Computed values

As measured, PdAs2 (Pa-3) has a volume of 17.87 Å³/atom (diffraction). With the RPA on the volume (on r2SCAN's orbitals), we obtain for pyrite-type PdAs₂ a volume by the RPA of 18.18 Å³ per atom.